Q: What does GGA-PBE give for Mn2NiCuBi2 in P-4m2?
A: The net moment is 1.47 μB per atom.

Task: estimate the DFT-LDA result for an atomically thin sheet of GaTe (gallium telluride) (bilayer, parallel stacking, Te over Te).
Answer: ionization potential 5.26 eV

Task: estimate the PET-OMat-S (machine-learned potential) result for lead tin sulfide (Pb5SnS6) in C2/m.
Answer: energy of formation -0.53 eV per atom

Q: What does MACE-MPA-0+D3(BJ) (machine-learned potential) give for Li2SrTaNbO7 in I4mm (1 + 1 superlattice)?
A: The bulk modulus is 118 GPa.

Task: estimate the PBE+D3(BJ) result for molybdenum tantalum sulfide (MoTaS4) in P-6m2.
Answer: lattice constant a 3.228 Å, lattice constant c 11.99 Å, density 6.216 g/cm³, mean distance to the nearest neighbour 2.434 Å and mean distance from S to its 3 nearest neighbours 2.434 Å

Q: What does HSE give for an atomically thin sheet of MoSeTe (2L, parallel, top-layer Se over bottom-layer Te)?
A: The calculated smallest direct gap is 1.319 eV.

Q: What does PBE+D3(BJ) give for an atomically thin sheet of Ta2SiS2 (bilayer, parallel stacking, S over S)?
A: The density of states within about 0.2 eV of the Fermi level is 0.345 states/eV per atom and the binding energy of the two layers is 0.390 J/m².

Task: estimate the GGA-PBEsol result for SnBa2GeO6 in P4/mmm (superlattice period 1 + 1).
Answer: density 7.101 g/cm³, mean distance to the nearest neighbour 2.133 Å, lattice constant a 4.051 Å, lattice constant c 8.010 Å, mean distance from Sn to its 6 nearest neighbours 2.059 Å and mean distance from Ge to its 6 nearest neighbours 1.976 Å

Task: estimate the GGA-PBE result for titanium chromium nitride (TiCrN2) in P4/mmm (superlattice period 3 + 3) (remark: not the ground state).
Answer: net moment 0.57 μB per atom

Task: estimate the rev-vdW-DF2 result for Sn2PbCaF4I4 in P4mm (superlattice period 1 + 1).
Answer: density 5.798 g/cm³, mean distance to the nearest neighbour 2.759 Å, lattice constant a 4.119 Å, lattice constant c 18.03 Å, mean distance from Pb to its 4 nearest neighbours 2.540 Å and mean distance from Ca to its 4 nearest neighbours 2.387 Å

Task: estimate the WC result for scandium aluminum indium nitride (ScAlIn2N4) in P2/m (superlattice period 1 + 1).
Answer: mean electron mass 0.14 electron masses

Q: What does PBE+D3(BJ) give for SrH2 (strontium hydride) in Fm-3m?
A: The energy of formation is -0.57 eV per atom.
Experiment gives SrH2 (Pnma) a formation enthalpy of -43 kcal/mol (298 K).

Q: What does PET-MAD-S 1.6+D3(BJ) (machine-learned potential) give for Zn2GeSe2S2 in Fmm2 (superlattice period 1 + 1)?
A: The elastic Debye temperature is 283.4 K.

Task: estimate the GGA-PBEsol result for Ti2Hf2CN in P2 (superlattice period 2 + 2).
Answer: mean distance from Ti to its 3 nearest neighbours 2.107 Å and mean distance from Hf to its 3 nearest neighbours 2.221 Å

Q: What does HSE06@PBE give for chalcopyrite silver aluminium selenide in I-42d?
A: The calculated band gap is 2.19 eV.
Experiment gives AgAlSe2 (I-42d) a band gap of 2.55 eV.

Task: estimate the GFN1-xTB (tight binding) result for Al2Ga2P2AsSb in P-4 (2 + 2 superlattice).
Answer: elastic Debye temperature 321.7 K

Task: estimate the GGA-PBE result for the Ni-Nb-Mo compound NiNbMo2 in Fm-3m.
Answer: energy of formation 0.21 eV per atom

Task: estimate the GGA-PBEsol result for Ga3Al3P2As2Sb2 in Pc (superlattice period 2 + 2) (remark: doubtful: the gap is so narrow that the bands may be crossed or inverted).
Answer: calculated band gap 0.09 eV

Q: What does MACE-MPA-0 (machine-learned potential) give for Al3Ga3P4As2 in Cm (2 + 2 superlattice)?
A: The energy of formation is -0.49 eV per atom.

Q: What does PET-OMat-S (machine-learned potential) give for the Mn-Pt-Ni compound Mn2Pt3Ni3 in Pmmm?
A: The energy of formation is -0.28 eV per atom.

Q: What does DFT-LDA give for ordered NiSi0.25Ge0.75 in Pm (remark: doubtful: it includes the strain energy of another functional's geometry)?
A: The energy of formation is -0.41 eV per atom.

Task: estimate the GGA-PBEsol result for SrScSi4 in I-4m2.
Answer: density 3.456 g/cm³, mean distance to the nearest neighbour 2.523 Å, lattice constant a 4.216 Å, lattice constant c 13.24 Å and mean distance from Sc to its 12 nearest neighbours 3.116 Å

Q: What does SevenNet-l3i5 (machine-learned potential) give for Zr2SiGeO8 in I-4?
A: The energy of formation is -2.75 eV per atom.

Q: What does GGA-PBEsol give for V4C2AsP in P-3m1 (superlattice period 2 + 2)?
A: The volume is 11.2 Å³ per atom.

Q: What does GGA-PBEsol give for ruthenium cobalt zinc germanide (RuCoZnGe) in F-43m?
A: The lattice constant a is 5.824 Å, the density is 10.02 g/cm³, the mean distance to the nearest neighbour is 2.522 Å and the mean distance from Ge to its 8 nearest neighbours is 2.522 Å.

Task: estimate the r2SCAN+SOC result for an atomically thin sheet of PbGeSe2Te (two monolayers stacked with a 180° twist, selenium above tellurium).
Answer: density of states within about 0.2 eV of the Fermi level 0.602 states/eV per atom

Q: What does PW91 give for the Ta-V-Co compound TaVCo6 in Cmmm (superlattice period 1 + 1) (remark: doubtful: it includes the strain energy of another functional's geometry)?
A: The energy of formation is -0.12 eV per atom.

Task: estimate the GGA-PBEsol result for scandium indium gallium oxide (ScInGa2O6) in R3 (superlattice period 1 + 1).
Answer: energy of formation -2.27 eV per atom

Task: estimate the DFT-LDA result for an atomically thin sheet of MoS2 (molybdenum disulphide) (bilayer, 0° twist, S at the hollow site) (remark: doubtful).
Answer: electron affinity 4.21 eV

Q: What does GGA-PBE give for the Mn-Fe-Ni compound MnFeNi in I4mm (remark: not the ground state; doubtful: the run may have ended in a false, metastable or unconverged electronic or spin state)?
A: The density of states within about 0.4 eV of the Fermi level is 1.395 states/eV per atom, the spin polarisation near the Fermi level is 29.34 % and the largest spin moment on one atom is 2.356 μB.

Q: What does GGA-PBE give for α-nickel(II) sulfide?
A: The calculated band gap is 0.00 eV.
When it is measured, the band gap is 0.15 eV (hexagonal NiAs-type, low-temperature phase, single crystal, optical reflectivity).

Q: What does r2SCAN+rVV10 give for an atomically thin sheet of SnS2 (tin disulfide) (2L, parallel, top-layer S over bottom-layer Sn)?
A: The ionization potential is 7.05 eV.